Crystal & Space group & Case & Theory & Remark & Result & measured \\
\hline
AgVGe & P4/nmm, tetragonal & - & r2SCAN+D3(BJ)-ATM & - & computed bandgap energy 0.00 eV & - \\
Y2ScIn2 & Immm & - & HSE06 & - & computed bandgap energy 0.00 eV & - \\
BaIn$_2$AgZn & I4mm, tetragonal & - & AM05 & - & V/N 25.3 Å^3/atom & - \\
RbSrAs & P4/nmm, tetragonal & - & PBEsol & - & computed bandgap energy 0.83 eV & - \\
LaCoAl$_6$ & P4/mmm, tetragonal & - & LDA & - & E$_f$ -0.40 eV/atom & - \\
NbSi & Cmcm, orthorhombic & - & r2SCAN & - & density ρ 6.547 g/cm^3; mean distance to the closest neighbouring atom 2.503 Å; unit cell dimension a 3.511 Å; cell length b 9.408 Å; lattice constant c 3.716 Å; average distance from the Nb site to its 7 nearest neighbors 2.651 Å & - \\
Mg2ZnO3 & P3m1 & at 12 GPa & r2SCAN & - & dilatation ΔV/V -12.48 % & - \\
Cd$_3$HgS$_2$Se$_2$ & R3m, rhombohedral & +2.25% shear strain between [0001] and [11-20] & r2SCAN & without LO-TO splitting & ω$_{max}$(Γ) 280 cm^-1 & - \\
ZnSiN$_2$ & R$\bar{3}$m, rhombohedral & - & PBEsol & - & E$_f$ -0.49 eV/atom & - \\
Cu$_2$SnSiO$_6$ & Pmm2, orthorhombic & - & rVV10 & not the ground state & magnetic moment 0.20 μB/atom & - \\
CdCl$_3$ & C2, monoclinic & - & HSE06 & - & computed bandgap energy 4.27 eV & - \\
rock-salt SrO & Fm$\bar{3}$m, cubic & -0.5% uniaxial strain along [110] & PBEsol & - & computed E$_g$ (direct) 3.263 eV & unstrained SrO (NaCl structure, Fm-3m): smallest direct gap = 5.79 eV (2 K, at X) \\
Na$_2$CuRhCl$_6$ & R3, rhombohedral & - & r2SCAN+D3(BJ) & - & V/N 21.8 Å^3/atom & - \\
AlIn$_2$B$_2$As$_5$ & Cm, monoclinic & - & PBEsol+D3(BJ) & doubtful: it includes the strain energy of another functional's geometry & E$_{mix}$ (ref. Al$_3$B$_2$As$_5$ and In$_3$B$_2$As$_5$, both Imm2) -2.205 meV/atom & - \\
ScAl3Ir4 & Im-3m & - & PET-OMAD-S (machine-learned potential) & - & E$_f$ -0.95 eV/atom & - \\
Ba3Lu4O9 & R3 & -0.75% uniaxial strain along [1-100] & HSE06 & - & computed E$_g$ (direct) 5.016 eV & unstrained Ba3Lu4O9 (R3): band gap = 5.64 eV (powder, diffuse reflectance) \\
MgCdAg$_2$Sc$_2$Te$_6$ & P1, triclinic & - & PBEsol & doubtful & orientationally averaged effective hole mass (harmonic average) 0.923 mₑ & - \\
Au$_2$AgCuIn$_2$ & C2, monoclinic & - & HSE06 & - & DOS within ~0.2 eV of E$_F$ 0.227 states/eV per atom & - \\
CdZn$_2$HgSeTe$_3$ & Cm, monoclinic & +1% biaxial strain in the (001) plane & HSE06 & without LO-TO splitting & ω$_{max}$(Γ) 177 cm^-1 & - \\
AgCoPd$_2$As$_2$ & P$\bar{4}$m2, tetragonal & on the lattice of RhCoPd2As2 & HSE06 & - & computed bandgap energy 0.00 eV & - \\
Ni$_3$InSn$_2$ & P6/mmm, hexagonal & +1.5% biaxial strain in the (0001) plane & r2SCAN & - & lowest optical phonon frequency at Γ (imaginary shown as negative) 87.53 cm^-1 & - \\
CsRb$_2$At$_3$ & P$\bar{3}$m1, trigonal & - & rSCAN & - & electron effective mass 0.29 mₑ & - \\
K$_2$HOCl & P2$_1$/m, monoclinic & - & r2SCAN+D4 & without LO-TO splitting & ω$_{max}$(Γ) 3772 cm^-1 & - \\
Ca$_3$S$_2$Se & P$\bar{3}$m1, trigonal & - & MS-B86bl & - & E$_f$ -2.13 eV/atom & - \\